{"formula": "Zr3GeO8", "sg": "P-43m, no. 215", "case": "lattice fixed to that of Zr3SnO8", "xc": "GW (G₀W₀@LDA)", "calculated band gap [eV]": 5.5}
{"formula": "LaGaOSe2", "sg": "Pca21", "xc": "BEEF-vdW", "calculated band gap [eV]": 1.8}
{"formula": "Cs2PbCl2At2", "sg": "I4/mmm", "case": "+1% uniaxial strain along [110]", "xc": "HSE06", "calculated band gap [eV]": 3.1}
{"formula": "LuAs2O4Cl", "sg": "P4/mmm, no. 123", "xc": "r²SCAN+D3(BJ)-ATM", "calculated band gap [eV]": 0.8}
{"formula": "Na3AgO2", "sg": "Ibam, no. 72", "xc": "rev-vdW-DF2", "calculated band gap [eV]": 1.2}
{"formula": "Rb2NbF4", "sg": "I4/mmm", "case": "on the lattice of Cs2NbF4", "xc": "HSE06", "calculated band gap [eV]": 0.0}
{"formula": "ZrGeSb", "sg": "P4/nmm, no. 129", "case": "+1% axial strain in the [001] direction", "xc": "r²SCAN+SOC", "calculated band gap [eV]": 0.0}
{"formula": "cristobalite-type BAsO4", "sg": "I-4", "xc": "LDA", "calculated band gap [eV]": 4.4}
{"formula": "InGaSTe2", "sg": "Cc, no. 9", "case": "(001) in-plane biaxial strain of -1.5%", "xc": "TPSSh", "calculated band gap [eV]": 2.0}
{"formula": "Hf4Au4InGa3", "sg": "P-43m, no. 215", "case": "pressurized to 1 GPa", "xc": "r2SCAN", "calculated band gap [eV]": 0.7}
{"formula": "AuInTe2", "sg": "P1, no. 1", "case": "(001) in-plane biaxial strain of -1.6%", "xc": "HSE06", "calculated band gap [eV]": 1.5}
{"formula": "MoP", "sg": "P-6m2, no. 187", "xc": "rev-vdW-DF2", "calculated band gap [eV]": 0.0, "expt.": "band gap = 0 eV (a metal, no gap)"}
{"formula": "double perovskite Cs2NaInCl6", "xc": "r2SCAN", "calculated band gap [eV]": 3.7, "expt.": "optical gap = 4.9 eV (powder, UV-vis absorption)"}
{"formula": "ordered In0.25Al0.75As", "sg": "P3m1, no. 156", "xc": "SCAN", "calculated band gap [eV]": 1.4}
{"formula": "WSi3O8", "sg": "Immm, no. 71", "xc": "HSE06", "calculated band gap [eV]": 1.4}
{"formula": "SnPbSi4C2Ge4", "sg": "Cm", "xc": "r²SCAN+SOC", "calculated band gap [eV]": 0.0}